Computed values

When GeBiSb3S7 in P3m1 (at 0.5 GPa) is calculated with PBE0@PBE, the computed energy band gap is 1.3 eV.
When Sn5C3Ge2 in R3m is calculated with PET-OMAD-S (machine-learned potential), the lowest optical phonon frequency at Γ (imaginary shown as negative) is 21.51 cm⁻¹.
We ran LDA on SnHfSSe3 in P3m1 (at 1.5 GPa) and found that its cell volume per atom is 22 A^3/atom.
Measurements on GeO2 (P42/mnm) find a volume of 9.26 Å³/atom (diffraction). When β-quartz germanium oxide is calculated with PET-MAD-S 1.6 (machine-learned potential), the cell volume per atom is 16 A^3/atom.
We ran r2SCAN on MgZnO2 in P3m1 (P3m1 order with 33% unlike pairs) and found that its cell volume per atom is 12 A^3/atom.
In experiments on Co (Fm-3m), the bulk modulus is 187 GPa (fcc). We ran PBE on face-centered cubic cobalt and found that its B0 is 214 GPa.
Experiment gives unstrained ZnSr2TeO6 (C2/m) a band gap of 4.14 eV (powder, 298 K, diffuse reflectance). We ran PBEsol on ZnSr2TeO6 in C2/m (+1.5% biaxial strain in the (001) plane) and found that its computed direct band gap is 1.548 eV.
We ran BLYP on AgLiB2Si2 in P-3m1 (at 6 GPa) and found that its cell volume per atom is 14 A^3/atom.
We ran PBE on NbTiN2 in P4/mmm (-1% uniaxial strain along [110]) and found that its lattice parameter along the a axis is 3.057 Å, its unit-cell parameter c is 4.341 Å, its crystal density is 6.911 g cm⁻³, its mean nearest-neighbour distance is 2.149 Å, its shortest center-to-vertex distance in the Ti coordination polyhedron is 2.149 Å and its distance from Ti to its farthest first-shell neighbor is 2.174 Å.
As measured, Al (Fm-3m) has a C44 of 29 GPa (fcc, single crystal), a Poisson's ratio of 0.35 (polycrystal, 295 K), a longitudinal speed of sound of 6.42 km/s (approximate), a transverse speed of sound of 3.04 km/s (polycrystal, 295 K) and a Debye temperature of 428 K (low-temperature value). When Al in Fm-3m is calculated with PBEsol+D3, the elastic stiffness c44 is 43.73 GPa, the Poisson's ratio νH in the Hill approximation is 0.306, the vL (polycrystal) is 7.034 km s⁻¹, the polycrystalline shear wave velocity is 3.719 km s⁻¹ and the elastic-constant Debye temperature TD is 492.0 K.
Experiment gives AgCsO (I4/mmm) a volume of 26.96 Å³/atom (diffraction). When AgCsO in I4/mmm (started as I4/m) is calculated with MACE-MPA-0 (machine-learned potential), the cell volume per atom is 28 A^3/atom.
We ran PBE+D3(BJ) on VHfS4 in C2/m (spins alternating (001) planes) and found that its cell volume per atom is 19 A^3/atom.
When ordered In0.5Al0.5N in P3m1 (-2% biaxial strain in the (11-20) plane) is calculated with PBEsol, the lattice parameter along the a axis is 3.273 Å, the unit-cell parameter c is 5.340 Å, the crystal density is 5.591 g cm⁻³, the mean nearest-neighbour distance is 1.933 Å, the shortest center-to-vertex distance in the N coordination polyhedron is 1.848 Å and the distance from N to its farthest first-shell neighbor is 2.151 Å.
When BiInCu4 in P-6m2 (on the lattice of Co4InBi) is calculated with SCAN, the mean density of states in a window of roughly ±0.2 eV centred on EF is 0.272 states/eV per atom.
When Hf3Zr2N5 in Immm (+2% biaxial strain in the (100) plane) is calculated with r2SCAN, the cell volume per atom is 12 A^3/atom.
Measurements on Ag3VO4 (C2/c) at ambient pressure find a volume of 14.58 Å³/atom (100 K, diffraction). We ran PBEsol on Ag3VO4 in I-42m (at 4 GPa) and found that its cell volume per atom is 14 A^3/atom.